Calculated properties

Formula, Space group, Functional, Remark, Result, experimental value
CsMnP, P4/nmm, r2SCAN+rVV10, -, largest atomic moment 3.88 μB; magnetisation 0.00 T; lead of parallel spins over the best other order -465 meV per magnetic atom, "ordered moment = 3.55 μB (powder, for Mn, 5 K, neutron diffraction)"
tetragonal WTc2O7, I-4m2, SCAN, -, largest atomic moment 0.81 μB; magnetisation 0.00 T; size of the spin polarisation at Fermi level 0.00 %; lead of parallel spins over the best other order -80 meV per magnetic atom, -
tetragonal YScMnNiIr, P4/nmm, r²SCAN, the magnetic order is undecided, largest atomic moment 3.79 μB; magnetisation 0.58 T; size of the spin polarisation at Fermi level 14 %; lead of parallel spins over the best other order 0.0 meV per magnetic atom, -
Ni2FeO3, C2/c, r2SCAN+U, -, largest atomic moment 3.39 μB; magnetisation 0.00 T; lead of parallel spins over the best other order -78.2 meV per magnetic atom, -
Sc3Zr4S7, P-6, r2SCAN+rVV10, -, largest atomic moment 0.20 μB; magnetisation 0.00 T; size of the spin polarisation at Fermi level 0.00 %; lead of parallel spins over the best other order -10 meV per magnetic atom, -
triclinic Gd3YHf3O11, P1, r²SCAN, the magnetic order is undecided, largest atomic moment 6.86 μB; magnetisation 0.32 T; lead of parallel spins over the best other order -18 meV per magnetic atom, -
hexagonal Nb3Mn3ZnSi2, P-62c, r²SCAN, -, largest atomic moment 3.22 μB; magnetisation 0.72 T; size of the spin polarisation at Fermi level 16 %; lead of parallel spins over the best other order 64 meV per magnetic atom, -
rhombohedral Mg14AlCr3O6(CO3)14, R3, r²SCAN, the magnetic order is undecided, largest atomic moment 2.39 μB; lead of parallel spins over the best other order -165 meV per magnetic atom, -
hexagonal La3NiAlS7, P63, r²SCAN, -, largest atomic moment 1.39 μB; magnetisation 0.00 T; lead of parallel spins over the best other order -31 meV per magnetic atom, -
Ba2Sr2Mn2TaSbO11F, I41, r²SCAN, -, largest atomic moment 3.93 μB; magnetisation 0.00 T; lead of parallel spins over the best other order -8 meV per magnetic atom, -
trigonal Mn3GaSiTe6, P31c, r²SCAN, the magnetic order is undecided, largest atomic moment 4.37 μB; magnetisation 0.00 T; size of the spin polarisation at Fermi level 0.00 %; lead of parallel spins over the best other order -3 meV per magnetic atom, -
orthorhombic SrTcAs2, Imm2, r²SCAN, the magnetic order is undecided, largest atomic moment 0.75 μB; magnetisation 0.10 T; size of the spin polarisation at Fermi level 12 %; lead of parallel spins over the best other order 0.0 meV per magnetic atom, -
rhombohedral ZrFe2Cu, R3m, r²SCAN, -, largest atomic moment 3.03 μB; lead of parallel spins over the best other order -10.9 meV per magnetic atom, -
monoclinic Y2MnCo2Si5, C2/c, r²SCAN, -, largest atomic moment 2.11 μB; magnetisation 0.14 T; size of the spin polarisation at Fermi level 0.00 %, -
tetragonal MnScN2, P-4b2, r²SCAN, -, largest atomic moment 3.20 μB; magnetisation 0.00 T; size of the spin polarisation at Fermi level 0.00 %; lead of parallel spins over the best other order -98.6 meV per magnetic atom, -
monoclinic Li2Cu2O3, C2/c, r²SCAN, -, largest atomic moment 0.58 μB; magnetisation 0.00 T; lead of parallel spins over the best other order -61 meV per magnetic atom, -
orthorhombic ZrFeSn2, Pmmn, r²SCAN, -, largest atomic moment 2.93 μB; size of the spin polarisation at Fermi level 25 %, -
triclinic ReCoCu2AuGe, P1, r²SCAN, the magnetic order is undecided, largest atomic moment 0.65 μB; magnetisation 0.01 T; size of the spin polarisation at Fermi level 4 %; lead of parallel spins over the best other order 0.0 meV per magnetic atom, -
tetragonal Ti2TaO6, P-421m, r2SCAN+U, -, largest atomic moment 0.66 μB; magnetisation 0.12 T; lead of parallel spins over the best other order 79 meV per magnetic atom, -
Cu3O4, P21, r2SCAN+U, -, largest atomic moment 0.61 μB; magnetisation 0.00 T; lead of parallel spins over the best other order -36 meV per magnetic atom, -
hexagonal Ti2Fe3Ga, P63/mmc, r²SCAN, -, largest atomic moment 2.23 μB; magnetisation 0.53 T; size of the spin polarisation at Fermi level 7 %, -
monoclinic CuFeInO4, P2/m, HSE06+D3, -, largest atomic moment 3.83 μB; magnetisation 0.00 T; lead of parallel spins over the best other order -55 meV per magnetic atom, -
InNbO3, P-1, r²SCAN, the magnetic order is undecided, largest atomic moment 0.33 μB; magnetisation 0.04 T; size of the spin polarisation at Fermi level 45 %; lead of parallel spins over the best other order 1 meV per magnetic atom, -
orthorhombic FeNi2Ge3, Pnma, r²SCAN, -, largest atomic moment 1.90 μB; lead of parallel spins over the best other order -28.5 meV per magnetic atom, -
tetragonal NbMoO4, I41md, r2SCAN+U, -, largest atomic moment 1.68 μB; magnetisation 0.00 T; lead of parallel spins over the best other order -7.2 meV per magnetic atom, -
VTe2, P-3m1, r2SCAN+D4, the magnetic order is undecided, largest atomic moment 1.57 μB; magnetisation 0.20 T; size of the spin polarisation at Fermi level 57 %; lead of parallel spins over the best other order 2 meV per magnetic atom, -
orthorhombic CuPdO2, Pmna, r2SCAN+U+rVV10, -, largest atomic moment 0.64 μB; magnetisation 0.00 T; lead of parallel spins over the best other order -33 meV per magnetic atom, -
monoclinic MgMn2Rh2P4, P21/m, r²SCAN, -, largest atomic moment 3.61 μB; magnetisation 0.00 T; size of the spin polarisation at Fermi level 0.00 %; lead of parallel spins over the best other order -81 meV per magnetic atom, -
monoclinic Ca4Lu2Mn3Al9, C2, r²SCAN, -, largest atomic moment 3.95 μB; magnetisation 0.00 T; size of the spin polarisation at Fermi level 0.00 %; lead of parallel spins over the best other order -143 meV per magnetic atom, -
tetragonal CuPt2ScO6, P42/nnm, r²SCAN, -, largest atomic moment 0.57 μB; magnetisation 0.00 T; size of the spin polarisation at Fermi level 0.00 %; lead of parallel spins over the best other order -63 meV per magnetic atom, -
monoclinic Cu2SeO6, C2/m, r2SCAN+rVV10, -, largest atomic moment 0.67 μB; magnetisation 0.11 T; lead of parallel spins over the best other order 7 meV per magnetic atom, -
rhombohedral SrBiCrTcO6, R3, r²SCAN, -, largest atomic moment 2.30 μB; magnetisation 0.00 T; lead of parallel spins over the best other order -108 meV per magnetic atom, -